{"compound": "B2 AlRu", "space_group": "Pm-3m", "method": "PBE", "density of states within about 0.2 eV of the Fermi level [states/eV per atom]": 0.806, "mean Fermi velocity [10⁵ m/s]": 5.498, "shear modulus (Hill average) [GPa]": 107.8, "Young's modulus (Hill average) [GPa]": 275.0, "elastic constant C11 [GPa]": 314.9, "elastic constant C12 [GPa]": 147.8, "experiment": "shear modulus = 106 GPa (polycrystal, experimental column of Table 8), Young's modulus = 267 GPa"}
{"compound": "alpha-aluminum fluoride", "space_group": "R-3c", "system": "(0001) in-plane biaxial strain of +1%", "method": "PBE", "energy relative to the unstrained cell [meV/atom]": 0.483, "mean in-plane stress, positive in tension [GPa]": 0.532}
{"compound": "Mn2Ru3Si3", "space_group": "Pbam", "method": "PBE", "lattice constant a [Å]": 5.307, "lattice constant b [Å]": 9.951, "lattice constant c [Å]": 3.885}
{"compound": "NbVO5", "space_group": "Cm", "method": "RPBE", "electron effective mass [m_e]": 1.46}
{"compound": "HfGeTi2O8", "space_group": "Pmm2", "system": "-3% biaxial strain parallel to (001), zero out-of-plane strain", "method": "HSE06", "theoretical smallest direct gap [eV]": 4.401}
{"compound": "ordered In0.5Ga0.5P", "space_group": "P-4m2", "system": "lattice fixed to that of InGaAs2", "method": "r2SCAN", "theoretical smallest direct gap [eV]": 0.673, "experiment": "unstrained In0.5Ga0.5P (alloy, F-43m): band gap = 1.9 eV (298 K, direct, random alloy (disordered Ga/In))"}
{"compound": "PdPtNi2Si4", "space_group": "Pm", "method": "SevenNet-l3i5 (machine-learned potential)", "volume [Å³/atom]": 14}
{"compound": "Nb3TaCN2", "space_group": "I4mm", "system": "external pressure of 6 GPa", "method": "PBE", "volume [Å³/atom]": 12}
{"compound": "TaFeGe", "space_group": "P-62m", "method": "PBEsol", "density [g/cm³]": 12.49, "mean distance to the nearest neighbour [Å]": 2.465, "lattice constant a [Å]": 6.178, "lattice constant c [Å]": 3.732, "mean distance from the Ta site to its 11 nearest neighbours [Å]": 2.770}
{"compound": "beta-pyrochlore CsW2O6", "method": "PBE", "density of states within about 0.4 eV of the Fermi level [states/eV per atom]": 0.506}
{"compound": "ordered Ni2Ge0.75Si0.25", "space_group": "P-6m2", "method": "LAK", "remark": "doubtful: it includes the strain energy of another functional's geometry", "formation energy [eV/atom]": -0.2}
{"compound": "Ba2ZrTiO6", "space_group": "P4/mmm", "system": "(110) in-plane biaxial strain of +1.5%", "method": "SevenNet-0+D3(BJ) (machine-learned potential)", "volume [Å³/atom]": 14}